Calculations on AlSbO3 (R-3) with hybrid DFT (HSE06) yield a calculated direct gap E_g^dir of 4.70 eV and a calculated fundamental gap including spin–orbit effects of 3.90 eV.

With hybrid DFT (HSE06), we obtain for O₆SbTiTl (No. 149) a calculated direct gap E_g^dir of 3.28 eV.

Calculations on O₆Sb₂W (No. 4) with r²SCANh yield a calculated direct gap E_g^dir of 2.74 eV, a calculated fundamental gap including spin–orbit effects of 2.65 eV, a ρ of 6.81 g/cm^3 and a ΔE vs. competing phases of -17 meV atom⁻¹. Measurements on O6Sb2W (tungstibite, P21212) find a density of 6.9 g/cm³ (single crystal). Measurements on O6Sb2W (P-1) find a band gap of 2.42 eV (nanostructure, UV-vis absorption edge of a suspension).

With hybrid DFT (HSE06), we obtain for GdRbSe₃Zn (No. 63) a calculated direct gap E_g^dir of 3.03 eV and a calculated fundamental gap including spin–orbit effects of 2.90 eV.

Calculations on CaN₂Si (No. 122) with hybrid DFT (HSE06) yield a calculated direct gap E_g^dir of 5.64 eV. In experiments on CaN2Si (orthorhombic, Pbca), the optical gap is 4.16 eV (approximate value, diffuse reflection spectrum).

Calculations on Ce₂O₄Sr (No. 166) with hybrid DFT (HSE06) yield a calculated direct gap E_g^dir of 2.64 eV and a calculated fundamental gap including spin–orbit effects of 2.59 eV.

Calculations on F₆GaTa (No. 13) with hybrid DFT (HSE06) yield a calculated direct gap E_g^dir of 5.06 eV and a calculated fundamental gap including spin–orbit effects of 4.94 eV.

Calculations on MgSiAs2 (Pna21) with r²SCANh yield a calculated direct gap E_g^dir of 2.44 eV, a ρ of 3.59 g/cm^3 and a ΔE vs. competing phases of -20 meV atom⁻¹. When MgSiAs2 (I-42d) is measured, the optical gap is 1.83 eV (at an unstated temperature).